First-principles data

[r2SCAN+D3(BJ)-ATM] 3R-silver aluminium oxide, Y on the Ag site (Y_Ag), 14.3% Y: theoretical largest spacing between adjacent energy levels near the Fermi level = 1.692 eV, theoretical E_LUMO − E_HOMO = 0.000 eV [measured: undoped AgAlO2 (3-layer polytype, R-3m): band gap 3.2 eV (powder, diffuse reflectance)]
[MVS] Mg3ZnO4 [R3m], Ag substituting for Mg (site 2 of 6), 16.7% Ag: theoretical largest spacing between adjacent energy levels near the Fermi level = 2.089 eV, theoretical E_LUMO − E_HOMO = 0.387 eV